Computed values

In experiments on unstrained BeO (P42/mnm), the volume is 6.97 Å³/atom (diffraction). r2SCAN gives beta-BeO ((001) plane strained biaxially by +1%) a volume of 7.2 Å³/atom.
PBEsol predicts that Nb5AlC2 (#187) (constrained to the Zr5AlC2 lattice) has a density of states within about 0.2 eV of the Fermi level of 0.857 states/eV per atom.
PBEsol+D3 predicts that Na2HI (P4/mmm) has an extinction coefficient at 193 nm of 0.750.
r2SCAN gives CuAl8 (#139) (constrained to the NbAl8 lattice) a mean distance to the nearest neighbour of 2.768 Å and a mean distance from the Cu site to its 12 nearest neighbours of 2.795 Å.
HSE06 predicts that Co2AlSi (#225) (ferromagnetic configuration) has a bulk modulus of 213 GPa.
LDA (VWN) predicts that UPt2In (#139) ((001) plane strained biaxially by +3%) has a net magnetic moment of 0.00 μB/atom.
HSE06 predicts that Li2InAlSSe3 (P1) has a calculated band gap of 3.38 eV.
PET-MAD-S 1.6 (machine-learned potential) gives NaCaScF6 (#143) an elastic constant C44 of 57.67 GPa, a Poisson's ratio (Hill average) of 0.264, a longitudinal speed of sound in a polycrystal of 6.532 km/s, a transverse speed of sound in a polycrystal of 3.700 km/s and an elastic Debye temperature of 549.1 K.
PBEsol gives CsSn4Bi3 (P4/mmm) (remark: doubtful) a density of states within about 0.2 eV of the Fermi level of 0.447 states/eV per atom.
PET-OMat-S (machine-learned potential) predicts that Hf2Fe3Ni4 (#12) has a lowest optical phonon at the zone centre (negative if imaginary) of 88.47 cm⁻¹.
Experimentally, La5Sb3 (P63/mcm) has a formation enthalpy of -853.7 kJ/mol (300 K, direct-reaction isoperibol calorimetry). PBEsol gives La5Sb3 (#193) a formation energy of -1.02 eV/atom.
rVV10 gives fcc Ar (#225) ((111) plane strained biaxially by +0.8%) a volume of 34.5 Å³/atom.
PBEsol predicts that rutile VO2 ([110], [001] shear strain component = +1.5%) has a density of states within about 0.2 eV of the Fermi level of 0.504 states/eV per atom, a spin polarisation near the Fermi level of 83.07 %, a largest spin moment on one atom of 0.799 μB, an energy relative to the unstrained cell of 0.914 meV/atom and a shear stress of 2.021 GPa.
optB86b-vdW gives Co2PdGeSi2 (P4/mmm) (at 12 GPa) a density of states within about 0.2 eV of the Fermi level of 0.667 states/eV per atom, a spin polarisation near the Fermi level of -35.80 % and a largest spin moment on one atom of 0.434 μB.
HSE06 gives TiRh (P4/mmm) (+2% biaxial strain in the (001) plane, other dimensions held) a density of states within about 0.2 eV of the Fermi level of 0.780 states/eV per atom and a mean Fermi velocity of 5.396 10⁵ m/s.
LDA predicts that YPt2P2 (#129) has a volume of 16.6 Å³/atom.
v2-sregTM predicts that cubic Pt3Al ((111) in-plane biaxial strain of +2%, no out-of-plane cell relaxation) has a density of states within about 0.2 eV of the Fermi level of 0.717 states/eV per atom and a mean Fermi velocity of 3.726 10⁵ m/s.
PBEsol predicts that LaLuCu2Ni2 (#164) has a volume of 17.6 Å³/atom.
B1WC predicts that tetragonal LiYO2 (#141) has a calculated band gap of 5.73 eV.
RPA@r²SCAN gives Pt2Ag (#63) an energy relative to the I4/mmm order of 0.721 meV/atom.
HSE06 predicts that LiLuNiSi (#216) has a Poisson's ratio (Hill average) of 0.259, a longitudinal speed of sound in a polycrystal of 4.921 km/s, a transverse speed of sound in a polycrystal of 2.809 km/s and an elastic Debye temperature of 383.1 K.
PBEsol gives IrAgS4 (#10) a shear modulus (Hill average) of 42.37 GPa, a Young's modulus (Hill average) of 103.2 GPa, a Poisson's ratio (Hill average) of 0.217, a longitudinal speed of sound in a polycrystal of 4.234 km/s, a transverse speed of sound in a polycrystal of 2.544 km/s and an elastic Debye temperature of 319.0 K.
PBEsol gives MnCo2Ni (#123) a density of states within about 0.2 eV of the Fermi level of 1.462 states/eV per atom, a mean Fermi velocity of 2.279 10⁵ m/s, a spin polarisation near the Fermi level of 41.43 %, a shear modulus (Hill average) of 136.2 GPa, a Young's modulus (Hill average) of 343.9 GPa and an elastic constant C11 of 368.2 GPa.
LAK predicts that Sr2In2Bi (#65) has a density of states within about 0.2 eV of the Fermi level of 0.419 states/eV per atom.